compound & symmetry & case & functional & result & measured \\
\hline
paraelectric LiNbO3 & - & 4 GPa & PBEsol & lattice constant a 5.141 Å; lattice constant c 13.53 Å; density 4.757 g/cm³; mean distance to the nearest neighbour 1.940 Å; shortest distance from Li to its first shell of neighbours 1.933 Å; longest distance from Li to its first shell of neighbours 1.933 Å & LiNbO3 (R-3c) at ambient pressure: a = 5.138, c = 13.499 Å (diffraction); LiNbO3 (trigonal, R3c) at ambient pressure: density = 4.64 g/cm³ (X-ray density) \\
AlBN2 & P-6m2 & - & GW (G₀W₀@LDA) & calculated band gap 3.82 eV & - \\